## Bi2Sb2S3Te3 (space group Cm)
PBE+D3(BJ) results
V/N: 28.6 A^3/atom

## rock-salt NaCl (space group Fm-3m)
LAK results
V/N: 22.0 A^3/atom
measured: volume = 21.99 Å³/atom (293 K, diffraction)

## Zn3Se2S (space group Imm2)
GGA-PBE results
V/N: 22.4 A^3/atom

## CdHgZn2SeS3 (space group Pm)
GGA-PBEsol results
V/N: 22.8 A^3/atom

## Hf6Al2CN (space group C2/m)
PET-OMAD-S (machine-learned potential) results
V/N: 16.7 A^3/atom

## HfZr2N3 (space group I4/mmm)
PET-OMAD-S (machine-learned potential) results
V/N: 11.6 A^3/atom

## Mo2WO9 (space group Cmmm)
r2SCAN+rVV10 results
V/N: 14.8 A^3/atom

## ordered Ge0.25Si0.75 (space group P2/m)
GFN1-xTB (tight binding) results
V/N: 22.6 A^3/atom

## In3SbAs2 (space group Cmc2_1)
GGA-PBEsol results
V/N: 30.2 A^3/atom

## AlB2P3 (space group Cmc2_1)
vdW-DF2 results
V/N: 15.4 A^3/atom

## TaNbV2Se10 (space group Cm)
MACE-MPA-0+D3(BJ) (machine-learned potential) results
V/N: 26.8 A^3/atom

## LiBiO3 (space group R-3c)
MACE-MPA-0+D3(BJ) (machine-learned potential) results
V/N: 12.2 A^3/atom

## PtNi4Al5 (space group P4/mmm)
PET-OMat-S (machine-learned potential) results
V/N: 12.6 A^3/atom

## BaSeS (space group Cc)
GGA-PBE results
V/N: 32.0 A^3/atom

## ordered Cs0.5Rb0.5F (space group P4/mmm)
r²SCAN results
V/N: 25.0 A^3/atom

## HfNb3N4 (space group Pm-3m)
RPBE results
V/N: 11.4 A^3/atom